First-principles data

crystal; space group; case; functional; thermodynamic driving force for aqueous decomposition at pH 7 and a potential of 0 V [eV atom⁻¹]; fraction of non-O, non-H atoms dissolved or released as gas at pH 7 and 0 V [%]; V(O-containing solid products)/V(parent) at pH 7, E = 0 V
Hf3CaN4; R-3m; pH: 7; a Pourbaix diagram (r²SCAN, with tabulated energies of ions and oxides); 1.73; 62; 1.1